Crystal, Symmetry, experiment, Method, Remark, Maximum zone-center phonon frequency (no LO-TO splitting) [cm^-1]
C3H5F5NNb, Pna21, -, PET-MAD-S 1.6+D3(BJ) (machine-learned potential), without LO-TO splitting, 3156
MgZn2WN4, I-42m, -, PET-MAD-S 1.6 (machine-learned potential), without LO-TO splitting, 843
Ti3TaCoAl5, P4mm, -, EAM (force field), doubtful: it relaxed to a cell whose proportions differ from the given one's by over 8%; without LO-TO splitting, 290
Sr2FeZnO6, Fm-3m, -, CHGNet 0.3.0 (machine-learned potential), without LO-TO splitting, 567
K2MnFeC6N6, Fm-3m, -, DFT (PBEsol), without LO-TO splitting, 2143
TiSiC2, P-4m2, -, DFT (PBEsol), without LO-TO splitting, 760
Ti4Co2AuIn4, P2/m, -, SevenNet-l3i5 (machine-learned potential), without LO-TO splitting, 253
NaLi3ZrSe2S2, Cmm2, -, DFT (PBEsol), without LO-TO splitting, 446
HgMg3S3Te, P3m1, -, PET-MAD-S 1.6+D3(BJ) (machine-learned potential), without LO-TO splitting, 391
Sc5Au3, P4/mmm, -, r2SCAN meta-GGA, without LO-TO splitting, 231
Rh2CoPb, I4/mmm, -, DFT (PBEsol), without LO-TO splitting, 208
NiAgCu2Al6, P3m1, -, DFT (PBEsol), without LO-TO splitting, 369
Ga4Al3N3As4, Imm2, -, SevenNet-0 (machine-learned potential), without LO-TO splitting, 439
Pd2In, C2/m, -, DFT (PBEsol), without LO-TO splitting, 202
Ti2MnRh2CuGa2, P-4m2, -, HSE06 hybrid DFT, without LO-TO splitting, 315
Y5Pb2O12, C2/m, -, SevenNet-0 (machine-learned potential), without LO-TO splitting, 594
Po, P3221, -, DFT (PBEsol), without LO-TO splitting, 87
lithium hydride (LiH), P63/mmc, LiH (Fm-3m): highest zone-centre phonon = 590.4 cm⁻¹ (zone-centre TO phonon), DFT (PBEsol), doubtful; without LO-TO splitting, 1000
Ti3Pd3GeSi2, Imm2, -, SevenNet-0 (machine-learned potential), without LO-TO splitting, 273
Ni5Cu3In4, P3m1, -, PET-OMat-S (machine-learned potential), without LO-TO splitting, 208
Ba2Li6In, P-3m1, -, DFT (PBEsol), without LO-TO splitting, 307
Sc4In3Ge, Pmm2, -, MACE-MPA-0 (machine-learned potential), without LO-TO splitting, 199
Li2HgSnS2Se2, Fmm2, -, PET-MAD-S 1.6 (machine-learned potential), without LO-TO splitting, 385
Cd3BN3, P4/mmm, -, r2SCAN meta-GGA, without LO-TO splitting, 1701
BiGaO2S, P4mm, -, r2SCAN meta-GGA, without LO-TO splitting, 524
ZrAgGe2, P4/nmm, -, PET-OMat-S (machine-learned potential), without LO-TO splitting, 205
Cu8Sn3, C2/m, -, DFT (PBEsol), without LO-TO splitting, 204
Sc4AlSiNO8, P21/c, -, MACE-MPA-0 (machine-learned potential), without LO-TO splitting, 1007
Pb3Hg2Se2Te3, Immm, -, MACE-MPA-0 (machine-learned potential), without LO-TO splitting, 127
FePbGe, Ima2, -, MACE-MPA-0 (machine-learned potential), without LO-TO splitting, 164
Na2MgZrSeS3, Pm, -, DFT (PBEsol), without LO-TO splitting, 320
V5W3, P4/mmm, -, SevenNet-l3i5 (machine-learned potential), without LO-TO splitting, 209